Computed values

Compound & Space group & Case & Functional & Volume [Å³/atom] & measured \\
\hline
ordered Na$_{0.5}$Li$_{0.5}$NbO$_3$ & R3, #146 & - & DFT (PBE) & 12 & - \\
LiNbO3-type ZnGeO3 & R3c & -2% biaxial strain in the (10-10) plane & DFT (PBE) & 10 & - \\
Cs1 In1 Se1 & Cmcm, #63 & - & r2SCAN meta-GGA & 39 & - \\
trigonal Se & P3121 & - & r²SCAN+D3(BJ) & 27 & volume = 27.10 Å³/atom (diffraction) \\
Al1 P1 & P-6m2, #187 & - & GFN1-xTB (tight binding) & 18 & - \\
HgAl2S4 & P-42m & - & r2SCAN meta-GGA & 23 & HgAl2S4 (I-4): volume = 22.07 Å³/atom (diffraction) \\
Co2 Fe1 Pd2 & R3m, #160 & - & DFT (PBEsol) & 12 & - \\
C1 Ge2 Si2 Zr1 & Cm, #8 & - & r2SCAN meta-GGA & 18 & - \\
CdSnO2 & P4/nmm & - & DFT-LDA & 15 & - \\
ordered Ba$_{0.5}$Sr$_{0.5}$Hf$_{0.5}$Zr$_{0.5}$O$_3$ & R-3m, #166 & ε_[1-100] = -1%, uniaxial & PET-MAD-S 1.6 (machine-learned potential) & 14 & - \\
zinc-blende GaSb & F-43m & - & optB88-vdW & 30 & - \\
Hf1 O6 Ru1 Sr2 & I4/m, #87 & (100) plane strained biaxially by +2% & DFT (PBE) & 13 & - \\
ordered NiGe$_{0.25}$Si$_{0.75}$ & Pm, #6 & - & DFT-LDA & 12 & - \\
3R-MoSe$_2$ & - & - & rev-vdW-DF2 & 20 & - \\
CsAlBrF2 & Imm2 & - & PET-MAD-S 1.6 (machine-learned potential) & 28 & - \\
Ta2AsP & Imm2 & - & rSCAN & 17 & - \\